Calculated properties

formula	space group	experiment	functional	remark	result
CrAu2	Fmmm	-	RPA@PBEsol	doubtful: it includes the strain energy of another functional's geometry	enthalpy of formation 0.01 eV/atom
monoclinic LiLa2RuO6	C2/m, no. 12	LiLa2RuO6 (P21/c): volume 12.20 Å³/atom (diffraction)	r2SCAN	not the ground state	volume 12.1 Å³ per atom
AuCuIn2O4	P-6m2	-	r2SCAN	-	lowest optical-branch frequency at the BZ center (negative for an imaginary mode) 35.27 1/cm; isotropic average of the lattice thermal conductivity tensor at room temperature 21.01 W/(m K); 300 K lattice thermal conductivity (LTC) transverse to the c axis 19.59 W/(m K); c-axis lattice thermal conductivity at room temperature 23.84 W/(m K); orientation-averaged phonon thermal conductivity at room temperature for isotopically pure material 21.25 W/(m K)
monoclinic BiSbSTeSe	Cm, no. 8	-	BEEF-vdW	-	conduction-band effective mass 0.17 m_e